When neutral H in an interstitial position in Ba2ScTaO6 (P4/mmm) (30-atom supercell, referenced to the pure elements) is calculated with LDA (remark: doubtful: it includes the strain energy of another functional's geometry), the formation enthalpy is 2.56 eV. Measurements on HfO2 (phase not stated) find an electron affinity of 2.5 eV. When baddeleyite-type hafnium oxide(010) (d_slab = 10.3 Å) is calculated with WC, the CBM depth below vacuum is 1.70 eV. When In2SeS (R3m) is calculated with optB88-vdW (remark: doubtful: it includes the strain energy of another functional's geometry), the formation enthalpy is -0.60 eV/atom. When a sheet of gallium selenide (P-6m2) (2-layer-thick film) is calculated with GLLB-SC, the electron band mass is 0.16 m_0. We ran rSCAN on zirconium silicon telluride(100) (P4/nmm) (d_slab = 3.7 Å) and found that its work function Φ is 4.68 eV. We ran revPBE on PdAu(10-10) (R-3m) (d_slab = 4.1 Å) and found that its theoretical energy band gap is 0.00 eV. When SnSi (Cmc21) is calculated with HSEsol, the theoretical energy band gap is 0.66 eV. When PbTe (Fm-3m) is measured, a = 6.461 Å (rock-salt, single crystal, stoichiometric) and the density is 8.16 g/cm³ (altaite, 293 K). We ran PBEsol on B1 lead telluride and found that its a-axis lattice constant is 6.428 Å, its crystal density is 8.371 g cm⁻³, its nearest-neighbor distance averaged over all atoms is 3.214 Å and its average bond length from Te to its 6 closest atoms is 3.214 Å. In the lab, undoped RuSi (P213) shows a band gap of 0.26 eV (electrical transport). When Fe incorporated on the Ru sublattice in FeSi-type ruthenium monosilicide (P213) (Fe doping level: 25%) is calculated with SCAN, the theoretical widest gap in the density of states around E_F is 0.293 eV and the theoretical energy separation between the highest filled and lowest empty states is 0.293 eV. When InBiGaAlSb4(100) (I-4) (d_slab = 12.8 Å) is calculated with PBEsol, the ionization potential (IP) is 4.88 eV. When Mg8Si3Ge (Pm-3m) is calculated with PET-MAD-S 1.6 (machine-learned potential), the G_Hill is 48.64 GPa, the E_VRH is 114.8 GPa, the highest Gamma-point phonon wavenumber of the calculated cell is 341.5 cm⁻¹, the mixing energy relative to Mg2Ge and Mg2Si in the Fm-3m structure is -0.268 meV/atom, the Poisson's ratio (Voigt–Reuss–Hill average) is 0.180 and the polycrystalline longitudinal sound velocity is 7.373 km s⁻¹. We ran PBEsol on C54-titanium disilicide(010) (d_slab = 10.2 Å) and found that its average DOS within approximately ±0.2 eV of the Fermi level is 0.536 states/eV per atom. When Cr incorporated on the Sn sublattice in pyrite-type tin dioxide (substitution level 1/8) is calculated with PBEsol, the M_tot per cell is 2 Bohr magnetons and the largest single-site spin moment (m_max) is 2.029 Bohr magnetons. When Sr2InSbN4(100) (C2/m) (d_slab = 5.8 Å) is calculated with WC (remark: doubtful: it includes the strain energy of another functional's geometry), the surface energy γ is 2.00 J/m2. When CoCu (P-6m2) is calculated with PBE, the net magnetic moment μ is 0.80 μB/atom. When TiNbSi4(010) (Amm2) (d_slab = 3.5 Å) is calculated with PBEsol, the work function Φ is 4.70 eV.